Zr-Co-Al compound ZrCoAl3 (space group #62); DFT-r2SCAN; imaginary part of the dielectric constant due to interband transitions at 3 eV: 17; imaginary part of the dielectric constant due to interband transitions at 5 eV: 11
rubidium mercury tin bromide (Rb2Hg2SnBr8) (space group #12); r2SCAN+rVV10; ⟨V_Bader⟩(Rb): 28.4 Å^3; ⟨V_Bader⟩(Hg): 25.5 Å^3; ⟨V_Bader⟩(Sn): 23.7 Å^3; ⟨V_Bader⟩(Br): 37.9 Å^3
lithium neptunium nitride (Li5NpN4) (space group #71); DFT-r2SCAN; conduction-band density-of-states effective mass: 5.9 m0; conduction-band effective DOS at 300 K: 3.6e+20 cm⁻³; E_CB2 − E_CB1: 0.20 eV; effective mass of holes: 0.97 m0; density of states effective mass of holes: 1.1 m0; N_v at 300 K: 2.9e+19 cm⁻³
hafnium zirconium oxide (Hf2Zr2O) (space group #123); DFT-r2SCAN; Hf 5d electron count per atom (filled states): 2.9; band center ε_5d − E_F of occupied Hf states: -1.52 eV; Zr 4d electron count per atom (filled states): 3.0; band center ε_4d − E_F of occupied Zr states: -1.74 eV; O 2p electron count per atom (filled states): 4.8; band center ε_2p − E_F of occupied O states: -7.17 eV
CuGaSeS (space group #24); DFT-r2SCAN; effective mass of electrons: 0.14 m0
nickel platinum antimonide (Ni2PtSb6) (space group #162), Sb-121 Moessbauer spectrometry; DFT-r2SCAN; Sb isomer shift relative to InSb: -0.90 mm/s; Sb quadrupole coupling constant: -5.56 mm/s; electric field gradient V_zz at Sb: 12.7 ×10²¹ V/m²; asymmetry parameter η of the Sb EFG tensor: 0.60
In2MoO4(TeO3)2 (space group P21/c); r2SCAN+rVV10; Bader partial charge averaged over In sites: 2.04 e; Bader partial charge averaged over Mo sites: 2.73 e; Bader partial charge averaged over Te sites: 2.47 e; Bader partial charge averaged over O sites: -1.17 e
NaLi2Fe(CO3)(PO4) (space group #4); DFT-HSE06; calculated min. direct gap: 4.22 eV
Fe6OF11 (space group #38); r2SCAN+U; electron effective mass along a: 6.2 m0
Li-Ni-Al compound LiNi4Al3 (space group #123); DFT-r2SCAN; Ni 3d electron count per atom (filled states): 9.0; band center ε_3d − E_F of occupied Ni states: -2.17 eV; Al 3p electron count per atom (filled states): 2.4; band center ε_3p − E_F of occupied Al states: -4.40 eV
Sc3SeBr7 (space group P3m1); r2SCAN+rVV10; energy spacing of the two uppermost valence bands: 0.05 eV
K2Fe(SO4)2·2H2O (space group P-1); r2SCAN+U; shear modulus: 17.6 GPa; tensile modulus: 45.4 GPa; Poisson's ratio: 0.29; density ρ: 2.70 g/cm3; bulk modulus B: 32.4 GPa; universal anisotropy: 1.3
scandium niobium aluminum boride (Sc2NbAlB8) (space group #191); DFT-r2SCAN; Re ε_r at 633 nm wavelength: 4.0; imaginary permittivity ε″ at 633 nm: 28
C8H11N5O3 (space group #2); r2SCAN+rVV10; E_hull: 142 meV/atom; atomization energy per atom: 4.79 eV atom⁻¹; density ρ: 1.63 g/cm3
Cd4MnSe5 (space group I-4); r2SCAN+SOC; magneto-crystalline anisotropy energy density K_MCA: 0.011 MJ/m³; anisotropy energy E_ani: 0.019 meV per magnetic atom
FrRbS2 (space group Imm2); r2SCAN+rVV10; Bader partial charge averaged over Fr sites: 0.79 e; Bader partial charge averaged over Rb sites: 0.82 e; Bader partial charge averaged over S sites: -0.81 e
Fe-Cu-Ga compound Fe2CuGa (space group #139); DFT-r2SCAN; magnetic moment per atom: 1.27 μB/atom [experiment: Fe2CuGa (F-43m): saturation moment per atom = 0.85 μB (polycrystal, 5 K, SQUID magnetometry at 5 T)]
Rb4CuCo2O7 (space group P-1); r2SCAN+U; first-neighbor distance r(Co–O): 1.74 Å; first-neighbor distance r(Cu–O): 1.97 Å; first-neighbor distance r(Rb–O): 2.80 Å
Ba2HoRuO6 (space group Fm-3m); DFT-r2SCAN; electric field gradient V_zz at Ba: 0.179 ×10²¹ V/m²; asymmetry parameter η of the Ba EFG tensor: 0.00; magnitude of e²qQ/h at the Ba site: 1.02 MHz; maximum barium nuclear quadrupole resonance (NQR) frequency: 0.510 MHz; electric field gradient V_zz at Ru: 0.00 ×10²¹ V/m²; electric field gradient V_zz at O: 5.20 ×10²¹ V/m²
Nb3CS3 (space group P21/m); DFT-r2SCAN; bulk modulus B: 105 GPa
AgAu2GeTe4 (space group #121); r2SCAN+rVV10; mean atomic volume: 30.0 A^3/atom
Y-Zr compound YZr (space group #57); DFT-r2SCAN; shear modulus: 28.2 GPa; tensile modulus: 72.1 GPa; Poisson's ratio: 0.28; density ρ: 5.25 g/cm3; bulk modulus B: 51.5 GPa; universal anisotropy: 0.74
Cs4PdP2S8 (space group #2); r2SCAN+rVV10 shifted to the HSE06 gap; refractive index in the long-wavelength limit: 2.04; ion-clamped dielectric constant: 4.15; refractive index at 589 nm: 2.12; Δn (long-wavelength limit): 0.201; birefringence at a wavelength of 589 nm: 0.254; constringence: 16
LaPdAl4 (space group Cmcm); DFT-r2SCAN; unscreened plasma energy of the conduction electrons: 4.11 eV; smallest principal value of unscreened ħω_p: 3.13 eV; lowest-energy plasmon: 14.11 eV; quasi-static Q_LSPR (−ε_1/ε_2) at 633 nm: 0.21; total solar absorptance of an opaque surface: 37 %; VLT (10 nm film): 19 %
barium hafnium selenide (Ba3Hf2Se7) (space group #139); r2SCAN+rVV10; ratio of bulk to shear moduli (K/G): 2.01; longitudinal sound velocity v_L: 3.97 km s⁻¹; shear sound velocity: 2.17 km s⁻¹; Debye velocity: 2.42 km s⁻¹; θ_D: 233 K; minimum lattice thermal conductivity: 0.48 W/mK
europium magnesium arsenide (EuMg2As2) (space group #164); DFT-r2SCAN; mean atomic volume: 24.2 A^3/atom
Sc-Mg-Ni-Pd compound Sc5Mg2Ni2Pd (space group #127); DFT-r2SCAN; color coordinate L*: 77; colour parameter a*: 3; CIELAB b* (+ yellow, − blue): 0.00; chroma in the CIE L*a*b* colour space: 3
zirconium titanium selenide (ZrTiSe) (space group #129); DFT-r2SCAN; unscreened plasma energy of the conduction electrons: 2.47 eV; smallest principal value of unscreened ħω_p: 1.48 eV; lowest-energy plasmon: 18.93 eV; total solar absorptance of an opaque surface: 51 %; VLT (10 nm film): 25 %; width of the photon-energy range with hyperbolic dispersion: 0.00 eV
TlAg2IBr2 (space group P21/m); r2SCAN+rVV10; first-neighbor distance r(Ag–Br): 2.69 Å; first-neighbor distance r(Ag–I): 2.88 Å; first-neighbor distance r(Tl–Br): 3.17 Å
Zr4C2SbTe (space group #187); DFT-r2SCAN; first-neighbor distance r(Zr–C): 2.36 Å; first-neighbor distance r(Zr–Te): 2.96 Å; first-neighbor distance r(Zr–Sb): 3.01 Å
bismuth ruthenium oxide (BiRuO4) (space group #15); DFT-r2SCAN; elastic constant C11: 272 GPa; elastic constant C12: 68.5 GPa; elastic constant C13: 57.9 GPa; elastic constant C22: 194 GPa; elastic constant C23: 86.5 GPa; elastic constant C33: 156 GPa
Ca-Al compound Ca2Al (space group #139); DFT-r2SCAN; absorption cross section per unit volume of a small sphere in water from 400 to 700 nm: 39 μm²/μm³; absorption cross section per unit volume of a small sphere in water from 700 to 1350 nm: 6.0 μm²/μm³